Simulation summary

HISS predicts that a (110)-oriented slab of PtZnIn (≈11 Å thick, In → Al substitution at the outermost In sites) has a density of electronic states g(E) within roughly 0.2 eV on either side of the Fermi level of 0.374 states/eV per atom. DFT (PBEsol) predicts that a neutral Sb vacancy (next to 1 Al, 1 Ga and 2 In) in In3GaAl2Sb6 [P2] (24-atom cell, from the pure elements) has an energy of formation of 2.4 eV. DD-RSH-CAM gives Li-site Pb (PbLi) (site 1 of 2) in Li₂MgMnF₆ [R3] (1/8 substitution) a calculated widest gap in the density of states around E_F of 5.132 eV, a calculated E_LUMO − E_HOMO of 4.272 eV, a total spin moment m_s of the cell of 19 μ_B and a largest on-site spin moment of 4.538 μ_B. PET-OMAD-S (machine-learned potential) predicts that Ge4TeSe3 [R-3m] (remark: doubtful: it includes the strain energy of another functional's geometry) has a ΔE_mix vs. R3̄m GeTe and R3̄m GeSe of 4.829 meV/atom. DFT-LDA predicts that Hf₄Cu₄Ge₂Si₂BiSb₃ [Fmm2] (remark: doubtful: it includes the strain energy of another functional's geometry) has a heat of formation of -0.3 eV/atom. DFT (PBEsol) predicts that Pd-site Cu (CuPd) in Zr₃PtPd₂Al₃ [P31m] (1/6 substitution) has a substitution energy of 1.0 eV. DFT (r2SCAN) predicts that AlGaS₂Se [Cc] has a heat of formation of -1.0 eV/atom. DFT (r2SCAN) gives Tl substituting for Cd (site 3 of 5) in Cd5ZnS5Te [P3m1] (1 in 20) a unit cell dimension a of 4.184 angstrom, a c of 20.69 angstrom, a mean dopant–neighbour distance over the 4 closest atoms of 2.718 angstrom and a volumetric strain based on volume per atom of 1.022 %. WC predicts that a neutral Pd vacancy defect (VPd) in Sc₄Pd₂Al [R3̄m] (cell size N_atoms = 28) has a density of electronic states g(E) within roughly 0.4 eV on either side of the Fermi level of 0.978 states/eV per atom. DFT (r2SCAN) predicts that Ba₄Ga [I4/m] has an atomic volume of 51 Å³/atom. r2SCAN+D3(BJ) gives rutile vanadium(IV) oxide a density of electronic states g(E) within roughly 0.4 eV on either side of the Fermi level of 0.460 states/eV per atom, an electron spin polarization in an energy window around E_F of 99.55 % and a largest on-site spin moment of 0.954 μ_B. BLYP predicts that Zn-site Au (AuZn) in orthorhombic zinc germanium dinitride [Pna2₁] (1/8 substitution) has a total spin moment m_s of the cell of 0.995 μ_B and a largest on-site spin moment of 0.335 μ_B. DFT (r2SCAN) predicts that a neutral Bi vacancy defect (VBi) in K₄Ag₂SbBi [Amm2] (cell size N_atoms = 32) has an average outward displacement of the defect's nearest neighbors of -0.088 angstrom and a greatest distance moved by any host atom of 0.273 angstrom. DFT (r2SCAN) predicts that Cs₂KIrF₆ [Fm3̄m] has an electron effective mass of 1.83 m_0. hybrid DFT (HSE06) gives SrCrO₄ (strontium chromate(VI)) [I4₁/a] a calculated widest gap in the density of states around E_F of 3.998 eV and a calculated E_LUMO − E_HOMO of 3.998 eV. In experiments on SrCrO4 (P21/c), the optical gap is 2.45 eV (taken as an indirect gap, at an unstated temperature, by optical absorption, on a single crystal). HSE06+D3(BJ) predicts that Te-site Se (Se(Te)) (site 3 of 3) in Mo₂V₂S₅Te₃ [Cm] (1/6 substitution) has a substitution energy of -0.8 eV. DFT (PBEsol) predicts that Ta-site Mo (Mo(Ta)) in TaVN [P3m1] (1/9 substitution) has a substitution energy of 0.9 eV. DFT (r2SCAN) gives BaLa₂O₄ [Cmcm] a calculated widest gap in the density of states around E_F of 3.064 eV and a calculated E_LUMO − E_HOMO of 3.064 eV. DFT-LDA gives the (101) face of U₂SbN₂ [I4/mmm] (10.9-Å-thick slab) an electron work function of 2.5 eV. mBEEF gives a neutral Ta vacancy defect (VTa) (next to 7 Ta and 7 W) in Ta₇W₅ [Cmmm] (24-atom simulation cell, W-rich chemical potentials) (remark: doubtful: it includes the strain energy of another functional's geometry) an energy of formation of 4.3 eV. optB88-vdW gives Y3GaN [Pm-3m] a density of electronic states g(E) within roughly 0.4 eV on either side of the Fermi level of 0.393 states/eV per atom. r2SCAN+D3(BJ) predicts that the (11-20) surface of CdHg3ZnTe5 [R3m] (4.5 Å film) (remark: doubtful: it includes the strain energy of another functional's geometry) has an E_surf of 0.2 J m⁻². BEEF-vdW gives Zn-site Ru (RuZn) (site 3 of 3) in alpha-trizinc diphosphide [P4₂/nmc] (1/24 substitution) a calculated E_LUMO − E_HOMO of 0.000 eV. DFT (PBEsol) gives a neutral In vacancy defect (VIn) in Y₆In₂NO [Fm3̄m] (pure-element reservoirs, 40-atom supercell) an energy of formation of 4.1 eV.